Formula & Space group & System & Theory & Remark & Highest zone-center phonon [cm-1] & experiment \\
\hline
Pt2Mo3Nb3 & R32 & - & DFT (PBEsol) & without LO-TO splitting & 283 & - \\
alpha-arsenic telluride & - & (001) plane strained biaxially by -1% & rVV10 & without LO-TO splitting & 182 & unstrained As2Te3 (alpha, monoclinic, C2/m): highest zone-centre phonon = 200 cm⁻¹ (powder, 300 K, Raman spectroscopy) \\
VBrCl & P3m1 & - & r²SCAN+D3(BJ) & not the ground state; without LO-TO splitting & 270 & - \\
HgRh2Nb & I4/mmm & (001) plane strained biaxially by +2% & SevenNet-l3i5 (machine-learned potential) & doubtful: it relaxed to a cell whose proportions differ from the given one's by over 8%; without LO-TO splitting & 158 & - \\
monoclinic GaTe & C2/m & +4.5% uniaxial strain along [010] & rVV10 & without LO-TO splitting & 256 & unstrained GaTe (monoclinic, C2/m): highest zone-centre phonon = 283.8 cm⁻¹ (angle-resolved polarized Raman) \\
InAlBSb3 & P3m1 & - & DFT (LDA) & without LO-TO splitting & 536 & - \\
ZrYP2 & R-3m & - & DFT (PBEsol) & without LO-TO splitting & 345 & - \\
Al2Ga2N3As & P3m1 & - & DFT (PBEsol) & without LO-TO splitting & 670 & - \\
VPt5 & Cmmm & on the lattice of TiPt5 & SevenNet-0 (machine-learned potential) & without LO-TO splitting & 157 & - \\
Cu2BaGeS3Se & P1 & - & DFT (r2SCAN) & without LO-TO splitting & 383 & - \\
In2ZnLi2Se4S & Cm & - & DFT (PBEsol) & without LO-TO splitting & 395 & - \\
MoSeTe & P-3m1 & same cell size and shape as ZrSeTe & r²SCAN+rVV10 & without LO-TO splitting & 193 & - \\